* Tl2WBr6 (No. 225), biaxially strained by -2% in the (111) plane: vdW-DF3-opt1 density of states within about 0.2 eV of the Fermi level 0.964 states/eV per atom, energy relative to the unstrained cell 3.913 meV/atom, mean in-plane stress, positive in tension -1.166 GPa
* In4Ga2Se5S (P3m1), at 8 GPa: HSE06+D3 volume 23.2 Å³ per atom
* InBN<sub>2</sub> (#160): DSH theoretical smallest direct gap 2.076 eV
* L12 CrPt<sub>3</sub> (#221), -1.5% (110) biaxial strain: BEEF-vdW net moment 0.69 μB per atom [measured: unstrained CrPt3 (Cu3Au type, Pm-3m): saturation moment per atom = 0.545 μB (0 K, ordered state)]
* VAu<sub>2</sub> (#63), -0.5% (001) biaxial strain: PBEsol volume 15.9 Å³ per atom [measured: unstrained VAu2 (Cmcm): volume = 15.93 Å³/atom (diffraction)]
* NbSiSe (#129): rev-vdW-DF2 energy of formation -0.68 eV per atom
* ordered Si<sub>0.75</sub>Ge<sub>0.25</sub>C (#38), at a pressure of 12 GPa: LDA volume 10.5 Å³ per atom
* BaBiCuTe<sub>3</sub> (#63): r²SCAN density 6.784 g/cm³, mean distance to the nearest neighbour 2.894 Å, lattice constant a 4.523 Å, lattice constant b 14.72 Å, lattice constant c 11.66 Å, mean distance from the Bi site to its 6 nearest neighbours 3.119 Å
* Ca<sub>2</sub>HfO<sub>4</sub> (#139), at a pressure of 15 GPa: PBEsol volume 12.8 Å³ per atom
* Ti5Pt4Al (P4/mmm): HSE06 density of states within about 0.2 eV of the Fermi level 0.745 states/eV per atom
* Ba<sub>2</sub>PtNi<sub>3</sub> (#166), uniaxial strain ε = +2% along [0001]: BEEF-vdW density of states within about 0.2 eV of the Fermi level 0.476 states/eV per atom
* Na<sub>2</sub>SnCl<sub>4</sub> (#65), cell parameters taken from Na<sub>2</sub>SnBr<sub>4</sub>: r²SCAN (remark: doubtful) mean electron mass 0.80 electron masses
* Cs<sub>2</sub>LiYI<sub>6</sub> (#225), uniaxial strain ε = -1% along [110]: WC theoretical band gap 2.91 eV
* NiSb<sub>4</sub>Te<sub>7</sub> (#164), at a pressure of 6 GPa: rev-vdW-DF2 (remark: doubtful: the average over energy may be far from the value at the Fermi level itself, and can even change the other way) density of states within about 0.4 eV of the Fermi level 0.460 states/eV per atom
* ZrAgAl (P-62m): HSE06 bulk modulus 119 GPa
* Ba<sub>3</sub>Ga<sub>2</sub>O<sub>6</sub> (#139), at a pressure of 5 GPa: r²SCAN hole mass (harmonic mean over directions) 1.187 m_e